Compound	Symmetry	Method	Mean atomic volume [A^3/atom]	experimental value
NaAuF₄	I4/mcm, #140	DFT (r2SCAN)	14	volume 13.90 Å³/atom (diffraction)
Sc₂AsPSe₈	P1, #1	rVV10	26	-
In₄Al₃P₆Bi	Cm, #8	DFT (LDA)	24	-
KAgZrF₆	P312, #149	DFT (PBEsol)	19	-